How well do first-principles methods describe C4H14N2O7S2Zn (P-1)?

### Volume
| source | value | notes |
|---|---|---|
| r²SCAN+rVV10 | 8.63 Å³/atom | calculated |
| measured | 9.02 Å³/atom | 296 K, diffraction |